C6H8O4 (P1): theory against experiment

Volume: calculated: HSE06+D3 8.728 Å³/atom; r2SCAN+D3(BJ) 8.658 Å³/atom; PET-MAD-S 1.6+D3(BJ) (machine-learned potential) 8.756 Å³/atom; rVV10 8.673 Å³/atom; PET-OMAD-S+D3(BJ) (machine-learned potential) 8.507 Å³/atom; r2SCAN+rVV10 8.54 Å³/atom | measured: 9.21 Å³/atom (293 K, diffraction)